Compound; Space group; System; expt.; Theory; Result
GaGeBr; Cmcm; -; -; r2SCAN+rVV10; "electric field gradient (EFG) V_zz at gallium nuclei -16.9 ×10²¹ V/m²; Ga quadrupolar asymmetry parameter η_Q 0.32; absolute value of the nuclear quadrupole coupling constant of gallium 69.9 MHz; highest Ga NQR frequency 35.5 MHz; electric field gradient (EFG) V_zz at germanium nuclei -1.82 ×10²¹ V/m²; Ge quadrupolar asymmetry parameter η_Q 0.24"
TbAg3(CN)6·3H2O; P63/mcm; -; -; r2SCAN+rVV10; "electric field gradient (EFG) V_zz at silver nuclei -31.9 ×10²¹ V/m²; Ag quadrupolar asymmetry parameter η_Q 0.02; electric field gradient (EFG) V_zz at carbon nuclei -6.23 ×10²¹ V/m²; C quadrupolar asymmetry parameter η_Q 0.07; electric field gradient (EFG) V_zz at oxygen nuclei -15.4 ×10²¹ V/m²; O quadrupolar asymmetry parameter η_Q 0.66"
Tc3Se4I; P21/c; -; -; r2SCAN+rVV10 shifted to the HSE06 gap; "index of refraction at 589 nm along a principal axis tilted 54° from a 3.72; refractive index n for 589 nm light polarised at 29° to the c axis 4.15; real part of the refractive index for E ∥ b at 589 nm 4.23"
C13H15F3N2OS; P21; -; -; DFT-HSE06; theoretical band gap E_g 4.95 eV
Pu2SnCl8; C2/m; 119Sn Mössbauer spectrum; -; r2SCAN+rVV10; "δ_IS (Sn, rel. to CaSnO3 or SnO2) 4.35 mm/s; Sn Mössbauer ΔE_Q -0.66 mm/s; electric field gradient (EFG) V_zz at tin nuclei 7.97 ×10²¹ V/m²; Sn quadrupolar asymmetry parameter η_Q 0.02"
Sr4Pd5ZnP6; Immm; -; -; DFT-r2SCAN; "imaginary part of the interband dielectric function at 3 eV 8.5; imaginary part of the interband dielectric function at 5 eV 6.4"
Cs3Pu3SbSe8; R-3m; -; -; r2SCAN+rVV10; spin polarization of the current 100 %
Ca3Au4Ge2; C2/m; -; -; DFT-r2SCAN; total DOS at the Fermi energy calculated with SOC 0.41 per eV per atom
RbSiSe3; P-1; -; -; r2SCAN+rVV10 shifted to the HSE06 gap; "long-wavelength limit of the optical refractive index n_∞ 2.38; ion-clamped dielectric constant 5.66; index of refraction n for 589 nm light 2.65; long-wavelength Δn 0.541; refractive-index anisotropy at 589 nm 0.931; direct absorption onset at α = 1 μm⁻¹ 2.55 eV"
CaGa6Te10; C2; -; -; r2SCAN+rVV10; "conduction-band density-of-states effective mass 1.6 m_0; effective density of states in the conduction band at room temperature 5.1e+19 per cm³; energy separation between the two lowest conduction bands 0.08 eV; effective hole mass 0.89 m_0; hole density-of-states effective mass 1.1 m_0; VB effective density of states at room temperature 2.7e+19 per cm³"
Sc2TiRh5Si2; P4/mbm; -; -; DFT-r2SCAN; "Sc 3d projected DOS at the Fermi level (states/eV per Sc atom) 0.37; Ti 3d projected DOS at the Fermi level (states/eV per Ti atom) 0.51; Rh 4d projected DOS at the Fermi level (states/eV per Rh atom) 0.29; Si 3p projected DOS at the Fermi level (states/eV per Si atom) 0.22"
Rb4MgH6; P4/mnc; -; -; DFT-r2SCAN; "per-atom electron population of the occupied Rb(4p) states 6.0; mean energy of the filled rubidium 4p states measured from the valence band edge -10.59 eV; per-atom electron population of the occupied H(1s) states 1.7; mean energy of the filled hydrogen 1s states measured from the valence band edge -0.79 eV"
KNaCuBr4; P21/m; -; -; r2SCAN+U+rVV10; cell volume per atom 28.5 A^3/atom
K5CmO5; C2/m; -; -; DFT-r2SCAN; "convex hull distance ΔE_hull 0.0 meV/atom; cohesion energy 3.81 eV atom⁻¹; calculated density 4.13 g/cm^3; net magnetic moment 0.00 μB per formula unit; spin-orbit-corrected formation energy per atom -1.825 eV atom⁻¹"
BiCuOS; P4/nmm; -; -; DFT-r2SCAN; electron effective mass 0.36 m_0
Na3Sc2SbTe6; C2/m; -; -; r2SCAN+rVV10; ΔE_f -1.11 eV atom⁻¹
LaTiGe; P4/nmm; -; -; DFT-r2SCAN; theoretical band gap E_g 0.00 eV
CaP3; C2/m; -; -; DFT-r2SCAN; "elastic shear modulus 31.8 GPa; E 80.6 GPa; Poisson's ratio 0.27; calculated density 2.69 g/cm^3; bulk modulus under hydrostatic loading 57.1 GPa; elastic anisotropy (universal index) 0.79"
Na2NiTeO6; P-31c; -; -; DFT-HSE06; "theoretical smallest direct gap 3.29 eV; bandgap calculated with spin–orbit coupling (SOC) 3.26 eV"
SrBr2·2H2O; C2/m; -; SrBr2(H2O)2 (phase not stated): formation enthalpy -1330 kJ/mol (single crystal); r2SCAN+rVV10; ΔE_f -1.51 eV atom⁻¹
ScAgAu2Zn2; P-3m1; -; -; DFT-r2SCAN; "electric field gradient (EFG) V_zz at scandium nuclei -1.70 ×10²¹ V/m²; Sc quadrupolar asymmetry parameter η_Q 0.00; absolute value of the nuclear quadrupole coupling constant of scandium 9.04 MHz; highest Sc NQR frequency 1.94 MHz; electric field gradient (EFG) V_zz at silver nuclei 1.35 ×10²¹ V/m²; Ag quadrupolar asymmetry parameter η_Q 0.00"
Y4GePSe2; P2/m; -; -; DFT-r2SCAN; "Y 4d projected DOS at the Fermi level (states/eV per Y atom) 0.36; Ge 4s projected DOS at the Fermi level (states/eV per Ge atom) 0.002; Ge 4p projected DOS at the Fermi level (states/eV per Ge atom) 0.095; P 3p projected DOS at the Fermi level (states/eV per P atom) 0.050; Se 4p projected DOS at the Fermi level (states/eV per Se atom) 0.051"
BaTiO3; C2221; -; BaTiO3 (P4mm): smallest direct gap 3.05 eV (298 K, optical absorption), band gap 3.1 eV (powder, diffuse reflectance); DFT-HSE06; "theoretical smallest direct gap 3.60 eV; bandgap calculated with spin–orbit coupling (SOC) 3.60 eV"
ZrFeAl; Amm2; -; -; r2SCAN+SOC; magnetization due to electron spin 0.12 T